Within TPSS, Co2WHfSi2 in #26 is found to have an electronic density of states near the Fermi level (within about 0.4 eV) of 0.516 states/eV per atom.
ScCd3Ag4 in Im-3m was studied in revTPSS, where its D(EF) equals 0.488 states/eV per atom.
BaSrZr2O6 in Pmm2 (+1.2% uniaxial strain along [001]) was studied in DFT (LDA), where its volume per atom equals 14 Å³ per atom.
Sc2GeSiO7 in #8 was studied in DFT-PBE (remark: doubtful: it includes the strain energy of another functional's geometry), where its formation energy per atom equals -2.8 eV atom⁻¹.
SnPbBa2O6 in #123 (+1% [110] uniaxial strain, lateral dimensions fixed) was studied in DFT (r2SCAN), where its strain-induced change in total energy equals 0.953 meV/atom and its longitudinal stress in uniaxial tension (+) or compression (−) equals 2.466 GPa.
Within HSE06@PBE, Ge2SeTe in R-3m is found to have a calculated lowest direct bandgap of 0.439 eV.
BiSbSe2Te in #160 (biaxially strained by +1.2% in the (0001) plane) was studied in PBE+D3(BJ), where its strain-induced change in total energy equals 1.955 meV/atom and its avg. in-plane stress (+ = tension) equals 0.900 GPa.
Within DFT-PBE, FeTm3P3 in #12 is found to have a volume per atom of 18 Å³ per atom.
t-tellurium was studied in DFT (LDA), where its volume per atom equals 31 Å³ per atom. When it is measured, the volume is 33.94 Å³/atom (diffraction).
Within HSE06@PBE, Ta2LiKO6 in #146 is found to have a calculated lowest direct bandgap of 4.459 eV.
Na6SbBi in #187 was studied in DFT (LDA), where its compression modulus equals 22 GPa.
Within SevenNet-0 (machine-learned potential), Zn3BeSe4 in #156 is found to have a volume per atom of 22 Å³ per atom.